Calculated properties

crystal	symmetry	system	method	remark	result	expt.
TiVMoN3	P3m1	at 3 GPa	DFT-PBE	-	density of states within about 0.2 eV of the Fermi level 0.527 states/eV per atom	-
zinc-blende beryllium sulfide	F-43m	-0.75% uniaxial strain along [001]	GW (G₀W₀@PBE)	-	calculated smallest direct gap 7.275 eV	-
hexagonal cadmium sulfide	P63mc	on the lattice of HgS	PET-OMat-S (machine-learned potential)	-	bulk modulus 46 GPa	unstrained CdS (wurtzite, P63mc): bulk modulus 62.6 GPa
tetragonal barium titanate	P4mm	-3% biaxial strain in the (100) plane	rigid-ion Morse (force field)	doubtful; without LO-TO splitting	highest zone-center phonon 687 cm⁻¹	unstrained BaTiO3 (P4mm): highest zone-centre phonon 515 cm⁻¹ (single crystal, Raman)
hexagonal NaAu5 intermetallic	P6/mmm	-	DFT-PBEsol	-	density of states within about 0.2 eV of the Fermi level 0.202 states/eV per atom	-
ScIn2GaO6	R3	+1.2% biaxial strain in the (0001) plane	DFT-PBE	-	energy relative to the unstrained cell 3.183 meV/atom; mean in-plane stress, positive in tension 3.827 GPa	-
scheelite-type hafnium germanate	-	-0.5% uniaxial strain along [100]	DFT-PBE	doubtful	electron effective mass 0.73 electron masses	-
Ba2TiNbO6	P4/mmm	at 10 GPa	DFT-r2SCAN	-	density of states within about 0.2 eV of the Fermi level 0.186 states/eV per atom	-
orthorhombic YHfC4 (yttrium hafnium carbide)	Pmmm	-	DFT-r2SCAN	-	density of states within about 0.2 eV of the Fermi level 0.193 states/eV per atom	-
hexagonal germanium dioxide	-	-	DFT-PBE	-	volume 14.2 Å³ per atom	volume 13.54 Å³/atom (298 K, diffraction)
HfZr3S8	Pm	-	MACE-MPA-0 (machine-learned potential)	-	volume 20.8 Å³ per atom	-
Pd4GeSi3	Pm	-	SevenNet-l3i5 (machine-learned potential)	-	lowest optical phonon at the zone centre (negative if imaginary) 59.97 cm⁻¹	-
ZrMo2S6	-	sheet, on the lattice of ZrSn2S6	r2SCAN+rVV10	-	work function 6.18 eV	-
WVS4	P-6m2	-	DFT-PBE	-	density of states within about 0.2 eV of the Fermi level 0.278 states/eV per atom; spin polarisation near the Fermi level -41.24 %; largest spin moment on one atom 0.804 μB	-
hexagonal ordered Ba0.5Sr0.5MnO3	P-6m2	-	DFT-PBE	not the ground state; doubtful: the gap is so narrow that the bands may be inverted	electron effective mass 0.83 electron masses	-
FeNi2Sn3	Cmmm	-	DFT-PBE	-	density of states within about 0.2 eV of the Fermi level 0.667 states/eV per atom	-
trigonal Cd2ZnF6 (cadmium zinc fluoride)	P-3m1	-	DFT (LDA)	-	calculated band gap 2.93 eV	-
monoclinic TiNb2TaC4 (titanium niobium tantalum carbide)	P2/m	+1.6% biaxial strain in the (010) plane, other dimensions held	PET-MAD-S 1.6 (machine-learned potential)	-	energy relative to the unstrained cell 9.688 meV/atom; mean in-plane stress, positive in tension 8.629 GPa	-
tetragonal CdFeO2 (cadmium iron oxide)	P4/mmm	on the lattice of MgCdO2	RPBE	-	magnetic moment 1.01 μB per atom	-
In3Ga2Al3P8	Cm	-	DFT-r2SCAN	-	volume 22.2 Å³ per atom	-
ordered NbMoS2.5Se1.5	-	two-dimensional structure, +1% biaxial strain in its plane	DFT-PBE	-	density of states within about 0.2 eV of the Fermi level 0.545 states/eV per atom; energy relative to the unstrained cell 2.160 meV/atom; mean in-plane stress, positive in tension 1.289 N/m	-
orthorhombic SrCaCr2O5 (strontium calcium chromium oxide)	Pmmm	-	HSEsol	not the ground state	calculated band gap 0.00 eV	-
hexagonal NdAuPb intermetallic	P63/mmc	-	r2SCAN+D3(BJ)	-	density of states within about 0.2 eV of the Fermi level 1.772 states/eV per atom; spin polarisation near the Fermi level 80.00 %; largest spin moment on one atom 3.188 μB	-
TaW2MoN4	P-3m1	-0.8% biaxial strain in the (0001) plane	DFT-r2SCAN	-	strain normal to the (0001) plane 0.474 %	-
Ca2ZrSnO6	P4/mmm	at 5 GPa	DFT-PBE	-	change in volume -3.006 %	-
trigonal ScGa2N3 (scandium gallium nitride)	P3m1	-	PET-OMat-S (machine-learned potential)	-	formation energy -0.84 eV per atom	-
monoclinic NbTi3O8 (niobium titanium oxide)	P2/m	+2% biaxial strain in the (010) plane	DFT-PBE	doubtful	density of states within about 0.4 eV of the Fermi level 0.325 states/eV per atom	-
tetragonal SRO	I4/mcm	-	SCAN	-	magnetic moment 0.03 μB per atom	SrRuO3 (orthorhombic perovskite, Pnma): saturation moment per atom 0.28 μB
AgAlTe2	Pm	+1.5% uniaxial strain along [100]	DFT-PBEsol	-	lattice constant a 7.519 Å; lattice constant b 7.795 Å; lattice constant c 7.378 Å; density 5.996 g/cm³; mean distance to the nearest neighbour 2.704 Å; shortest distance from Te to its first shell of neighbours 2.727 Å	-
rhombohedral MoSTe	R3m	-	GW (G₀W₀@PBEsol)	-	calculated band gap 0.61 eV	-
monoclinic ordered Ge0.75Si0.25O2	P2/m	-	PBE+D3(BJ)	-	electron effective mass 0.28 electron masses	-
1T-tantalum diselenide	-	at 2 GPa	PBE+D3(BJ)	-	density 9.293 g/cm³; mean distance to the nearest neighbour 2.585 Å; mean distance from the Ta site to its 6 nearest neighbours 2.585 Å	TaSe2 (1T, P-3m1) at ambient pressure: density 8.569 g/cm³